formula; space group; case; method; result; measured
NbWFe2Co8; P-4m2; biaxial ε_∥ = +0.75%, (100) plane; r²SCAN; "density of electronic states g(E) within roughly 0.4 eV on either side of the Fermi level 1.046 states/eV per atom; spin polarization P close to the Fermi level -50.33 %; highest spin magnetic moment among all atomic sites 2.924 Bohr magnetons"; -
ZrSi5N8; F-43m; constrained to the GeSi5N8 lattice; GGA-PBEsol; "minimum optical phonon frequency ω_min at the Γ point (imaginary modes negative) 233.1 cm-1; orientationally averaged electronic relative permittivity ε_r,∞ 6.225; orientationally averaged refractive index in the long-wavelength limit 2.495; extraordinary minus ordinary refractive index 0.000"; -
Hf4CoCu3; Pmm2; -; GGA-PBEsol; calculated electronic band gap 0.00 eV; -
BaSr2Ti3O9; P-3m1; under uniaxial strain of +2.4% in the [11-20] direction; r²SCAN; "cell length a 5.588 Å; c-axis lattice parameter 6.790 Å; theoretical density 5.350 g/cm³; mean nearest-neighbor separation 2.130 Å; smallest first-neighbour distance of barium 2.794 Å; longest Ba bond length in the first coordination shell 2.856 Å"; -
Ga4As3Sb; P-4m2; constrained to the In4As3Sb lattice; GGA-PBEsol; B_0 22 GPa; -
CaB2S4; I4/m; -; PET-MAD-S 1.6 (machine-learned potential); "arithmetic mean of the Voigt and Reuss shear moduli 19.78 GPa; E_VRH 50.28 GPa; elastic modulus C11 64.77 GPa; elastic modulus C12 18.85 GPa; elastic modulus C13 4.36 GPa; elastic modulus C33 162.7 GPa"; -
scheelite scandium vanadate; -; biaxial ε_∥ = -0.5%, (001) plane; HSE; calculated electronic band gap 4.10 eV; unstrained ScVO4 (I41/amd): optical gap = 3.49 eV (77 K, lowest band of the luminescence excitation spectrum)
Li5PS; P4/mmm; -; vdW-DF3-opt2; average electron effective mass 0.51 m_e; -
AuPO2; Pm; -; rev-vdW-DF2; B_0 45 GPa; -
MnFe4Pt2Ni; P2/m; ordered Pmmm structure; r²SCAN; cell volume per atom 13.2 Å3/atom; -
Hf2ZrO; Cc; (001)-plane biaxial strain: +1%, cell clamped out of plane; r²SCAN; "mean nearest-neighbor separation 2.260 Å; smallest first-neighbour distance of oxygen 2.248 Å; longest O bond length in the first coordination shell 2.288 Å"; -
15R-ZnS; R3m; +1.5% uniaxial strain along [0001], other dimensions held; HSE; "mean nearest-neighbor separation 2.357 Å; smallest first-neighbour distance of zinc 2.356 Å; longest Zn bond length in the first coordination shell 2.373 Å"; -
Cd6S3SeTe2; Cm; -; PET-MAD-S 1.6 (machine-learned potential); "arithmetic mean of the Voigt and Reuss shear moduli 13.92 GPa; E_VRH 38.10 GPa; Hill-averaged Poisson ratio 0.368; longitudinal acoustic velocity (polycrystalline average) 3.559 km s⁻¹; isotropic aggregate V_S 1.624 km s⁻¹; θ_D from the mean sound velocity 177.5 K"; -
Sr4O2TeSe; Amm2; -; r²SCAN; "cell length a 7.124 Å; b lattice parameter 4.215 Å; c-axis lattice parameter 14.45 Å; theoretical density 4.509 g/cm³; mean nearest-neighbor separation 2.633 Å"; -
In2Al2SeS3; C2/m; C2/m site ordering, fraction of unlike pairs = 40%; r²SCAN; calculated electronic band gap 0.00 eV; -
tin monoxide (SnO); Cmce; -; rev-vdW-DF2; "cell length a 4.600 Å; b lattice parameter 5.158 Å; c-axis lattice parameter 12.13 Å; theoretical density 6.217 g/cm³; mean nearest-neighbor separation 2.162 Å"; SnO (tP4, P4/nmm): density = 6.45 g/cm³